Calculated properties

cubic LaTiO3 in Pm-3m, at 8 GPa by DFT-r2SCAN -> volume 11.7 Å³/atom [measured: LaTiO3 (Pm-3m) at ambient pressure: volume = 12.05 Å³/atom (diffraction)]
rhombohedral CuInSn2O6 in No. 146 by DFT-PBEsol -> volume 12.3 Å³/atom
rhombohedral In4B3P6Sb in No. 160 by r2SCAN+rVV10 -> volume 20.3 Å³/atom
tetragonal Ag2InSbSe4 in No. 119, +0.5% biaxial strain parallel to (001) by DFT-PBEsol -> volume 22.3 Å³/atom
orthorhombic Mn3Zn11 in No. 71, -2% biaxial strain parallel to (001) by DFT-PBEsol -> volume 13.5 Å³/atom
orthorhombic Ti3Ir in No. 71 by SevenNet-0 (machine-learned potential) -> volume 16.1 Å³/atom [measured: Ti3Ir (Pm-3n): volume = 15.71 Å³/atom (diffraction)]
CdZn3S3Te in R3m by PET-OMat-S (machine-learned potential) -> volume 23.8 Å³/atom
tetragonal Ba2PrRuO6 in No. 123, +4.5% [100] uniaxial strain by MACE-MPA-0 (machine-learned potential) -> volume 16.7 Å³/atom